Experiment gives Ta2O5 (Pmmm) a volume of 12.73 Å³/atom (diffraction). Calculations on Ta$_{2}$O$_{5}$ [Pbam] with GGA-PBEsol yield a volume of 17 Å³/atom.
With vdW-DF, we obtain for Rh$_{3}$In [Pm$\bar{3}$m] a volume of 16 Å³/atom.
With HSE, we obtain for Sr4Sb3AsH4 [Cm] a volume of 25 Å³/atom.
Calculations on PbCd$_{5}$Te$_{6}$ [R3] with SevenNet-0 (machine-learned potential) yield a volume of 38 Å³/atom.